- wurtzite boron monophosphide (space group P6_3mc): GFN1-xTB (tight binding) volume 12 Å³/atom [experimental value: BP (F-43m): volume = 11.68 Å³/atom (diffraction)]
- VTaCN (space group P-6m2): r2SCAN meta-GGA density of states within about 0.2 eV of the Fermi level 0.521 states/eV per atom, mean Fermi velocity 4.619 10⁵ m/s
- rutile SnO2 (space group P42/mnm), -3% biaxial strain in the (001) plane: DFT (PBEsol) (remark: without LO-TO splitting) highest zone-center phonon 784 cm-1 [experimental value: unstrained SnO2 (P42/mnm): highest zone-centre phonon = 781 cm⁻¹ (Raman)]
- rock-salt barium sulphide (space group Fm-3m), at 6 gigapascals: DFT (PBE) computed smallest direct gap 1.986 eV [experimental value: BaS (NaCl type, Fm-3m) at ambient pressure: smallest direct gap = 3.94 eV (single crystal, 2 K, direct gap at X point)]